Computed values

As measured, IrGe (Pnma) has a volume of 15.37 Å³/atom (diffraction). With r2SCAN+SOC, we obtain for IrGe [Pnma] a mean atomic volume of 15.6 Å^3/atom.

With PET-OMat-S (machine-learned potential), we obtain for NiPtAuZn [P4/mmm] (2/2 SL) a mean atomic volume of 14.5 Å^3/atom.